Q: What does DFT (PBEsol) give for orthorhombic TlAgTe (Pnma)?
A: The calculated E_gap is 0.56 eV.

Task: estimate the PBE0 result for NaSc3HgAs4 (P-43m).
Answer: calculated E_gap 2.02 eV

Q: What does rVV10 give for a two-dimensional (2D) nanosheet of r-BN (R3m) (1 monolayer) (remark: doubtful: it includes the strain energy of another functional's geometry)?
A: The ΔEf is -1.26 eV/atom.

As measured, Au (fcc, Fm-3m) has a mean surface energy of 1.4 J/m².
Q: What does LDA (VWN) give for a (111) slab of Au (7.1-Å-thick slab) (remark: doubtful: it includes the strain energy of another functional's geometry)?
A: The surface energy σ is 1.25 J m-2.

In the lab, MoN (P63mc) shows a volume of 10.01 Å³/atom (diffraction).
Q: What does DFT (PBEsol) give for tetragonal MoN (I4/mmm)?
A: The volume is 11.4 Å³ per atom.

Q: What does PBE+D3(BJ) give for a two-dimensional (2D) nanosheet of monoclinic ZrSSe (C2/m) (2 monolayers)?
A: The CBM depth below vacuum is 5.34 eV.

Task: estimate the WC result for a (10-10) thin film of MgO (thickness ≈ 12 Å).
Answer: calculated E_gap 3.24 eV

Q: What does MACE-MPA-0 (machine-learned potential) give for a sheet of TiSnTeSSe2?
A: The ΔEf is -0.65 eV/atom.

Task: estimate the optB88-vdW result for tetragonal CuCo (P4/mmm).
Answer: directionally averaged resistivity–mean free path product 6.545 10⁻¹⁶ Ω m², ρλ figure of merit for basal-plane transport 6.055 10⁻¹⁶ Ω m² and ρλ product along [001] 7.811 10⁻¹⁶ Ω m²

Measurements on Co (β (HCP), P63/mmc) find a mean surface energy of 2.1 J/m².
Task: estimate the DFT (PBEsol) result for a (0001) slab of hcp Co (P63/mmc) (15.9-Å-thick slab).
Answer: surface energy σ 2.53 J m-2

Task: estimate the DFT (PBEsol) result for trigonal ordered Sn0.5Ge0.25Si0.25 (P3m1).
Answer: wavenumber of the lowest-lying optical phonon at the Brillouin zone centre (negative if imaginary) 36.41 cm⁻¹

Q: What does DFT (PBE) give for the (11-20) surface of Ca2NCl (R-3m) (9.0 Å film)?
A: The CBM depth below vacuum is 0.93 eV.

Task: estimate the MACE-MPA-0+D3(BJ) (machine-learned potential) result for Hf2ZrS6 (C2/m).
Answer: volume 21.7 Å³ per atom

Q: What does DFT (PBEsol) give for a (110) slab of orthorhombic NiCoGeSi (Pmm2) (6.7-Å-thick slab)?
A: The surface energy σ is 1.30 J m-2.

Q: What does SCAN give for the (11-20) surface of InAlAsSb (R3m) (6.6 Å film)?
A: The ionization potential (IP) is 5.14 eV.

Measurements on AlN (P63mc) find an electron affinity of 1.9 eV.
Task: estimate the r2SCAN meta-GGA result for a (110) slab of zincblende AlN (9.3-Å-thick slab).
Answer: CBM depth below vacuum 2.69 eV

Task: estimate the PBE+D3(BJ) result for Sb_Mo in hexagonal ordered W0.5Mo0.5S2 (P-6m2) (25% Sb doping, +2.25% biaxial strain in the (0001) plane).
Answer: calculated HOMO-LUMO gap 0.000 eV

Task: estimate the DFT (PBE) result for orthorhombic InHf2N3 (Immm) (remark: doubtful: it includes the strain energy of another functional's geometry).
Answer: mixing enthalpy with respect to Fm-3m HfN and Fm-3m InN 196.2 meV atom⁻¹

Task: estimate the DFT (PBEsol) result for trigonal GaBP2 (P3m1).
Answer: Hill shear modulus 81.68 GPa, E_Hill 197.0 GPa, C11 218.0 GPa, C12 52.05 GPa and C13 40.63 GPa

Q: What does DFT (PBEsol) give for tetragonal MoCrRe2O12 (I4/mmm)?
A: The mean density of states in a window of roughly ±0.4 eV centred on EF is 0.240 states/eV per atom, the Hill shear modulus is 116.5 GPa, the E_Hill is 299.3 GPa, the highest Gamma-point phonon wavenumber of the calculated cell is 1047 cm⁻¹, the ν (Hill average) is 0.284 and the polycrystalline longitudinal elastic wave velocity vl is 8.195 km s⁻¹.

Q: What does PBE+D3 give for C_N (next to 2 Ge) in monoclinic LiNaGe2Si2N6 (Cm) (with 8.33% carbon)?
A: The net spin magnetization integrated over the cell is 1 μB and the largest single-site spin moment (m_max) is 0.726 μB.

In experiments on CrLiO2 (R-3m), the ordered moment is 2.68 μB (for Cr, neutron diffraction).
Q: What does r2SCAN meta-GGA give for monoclinic CrLiO2 (C2/m)?
A: The largest single-site spin moment (m_max) is 2.394 μB.

Q: What does DFT (PBE) give for monoclinic Si4Ge2CSn (Cm)?
A: The ρ_calc is 4.039 g cm⁻³, the ⟨dNN⟩ is 2.218 angstrom, the lattice constant a is 26.09 angstrom, the lattice parameter b is 3.804 angstrom, the lattice constant c is 6.655 angstrom and the lattice parameter β (conventional cell) is 104.8 degrees.

Q: What does PBE+D3(BJ) give for a (110) slab of orthorhombic Ca2SrF6 (Immm) (13.0-Å-thick slab)?
A: The ionization potential (IP) is 7.85 eV.